HSE06, on the structure from r²SCAN gives Gd2Sn2O7 [Fd-3m] an electronic permittivity in HSE06 of 3.93.

As measured, Tl3AsSe3 (R3m) has a band gap of 1.3 eV. HSE gives Tl3AsSe3 [R3m] a calculated least direct gap of 1.27 eV and a calculated band gap with spin-orbit coupling of 1.17 eV.

r²SCAN gives the (210) surface of V2WRe [Fm-3m] a surface energy of 3.7 J/m².

r²SCAN predicts that ScMnOs [Imma] has a volume of 16 Å³ per atom.

In experiments on Ru2Ge3 (P-4c2), the band gap is 0.34 eV (tetragonal (high-temperature), high-temperature phase, from resistivity, resistivity vs temperature). evGW0 gives Ru2Ge3 [P-4c2] a calculated band gap of 0.9 eV.

HSE gives ZnInAsTe [R3m] a calculated least direct gap of 0.94 eV and a calculated band gap with spin-orbit coupling of 0.74 eV.

In the lab, HfN (Fm-3m) shows a shear modulus of 174 GPa (rock salt) and a Young's modulus of 530 GPa (fcc). LDA predicts that rocksalt HfN has a shear modulus of 176 GPa and a Young's modulus of 443 GPa.

r²SCAN predicts that CrNi6Ga [P4/mmm] has a calculated band gap of 0.0 eV.

r²SCAN+rVV10 predicts that the (201) surface of Ag3BiTe4 [C2/m] has a surface energy of 0.4 J/m².

r²SCAN predicts that BaCa2Si3O9 [P-1] has a bulk modulus of 86 GPa.

an optimally tuned hybrid (PBE-based) predicts that beta-InSe has a tuned share of exact exchange at short range of 29.7 % and a spread of the Wannier function that it's tuned on of 2.82 Å².

an independent-particle absorption spectrum (r²SCAN, shifted to HSE06's gap) predicts that chalcopyrite MgSiP2 [I-42d] (gap: HSE06, wavelength: 589, thickness: 500) has a calculated height of the onset of absorption above the band gap of 0.84 eV, a refractive index at 589 nm of 3.01 and a birefringence at 589 nm of 0.050.

r²SCAN+U gives Ni15PdSi8O32 [C2/m] a shear modulus of 106 GPa and a Young's modulus of 273 GPa.

r²SCAN+rVV10 predicts that the (210) surface of Ta3Al [Pm-3n] has a work function of 4.4 eV.

r²SCAN predicts that ScMg2Ag [Cmcm] has a calculated band gap of 0.0 eV.

r²SCAN+rVV10 gives AgAl2AsSe2 [I-4m2] a density of 4.59 g/cm³, an energy above competing phases of 36 meV/atom and a cohesive energy of 3.84 eV/atom.

r²SCAN gives NaCl-type ThC a magnetic moment of 0.0 μB per atom.

r²SCANh predicts that Sr8Hf7ZrN16 [C2/m] has a volume of 14 Å³ per atom.

r²SCAN+rVV10, from the elastic constants predicts that Pb2O3 [P21/c] has a longitudinal sound speed of a polycrystal of 3.71 km/s, a shear sound speed of a polycrystal of 1.97 km/s and a Debye temperature from the elastic constants of 262 K.

r²SCAN predicts that ScRh3B [Pm-3m] has a formation energy of -0.8 eV per atom.

r²SCAN+rVV10 predicts that the (010) surface of orthorhombic BeSiN2 [Pna21] has a semilocal electron affinity of 1.35 eV and a semilocal ionisation energy of 7.07 eV.

DD-RSH-CAM predicts that Ba4Bi2O [I4mm] has a calculated band gap by DD-RSH-CAM of 1.16 eV.

When Cu3SbS4 (I-42m) is measured, the volume is 19.49 Å³/atom (diffraction). r²SCAN+rVV10 predicts that famatinite Cu3SbS4 [I-42m] has a volume of 19 Å³ per atom.

When ScAu (Pm-3m) is measured, the formation enthalpy is -152 kJ/mol. r²SCAN+rVV10 gives CsCl-type ScAu a formation energy of -0.8 eV per atom.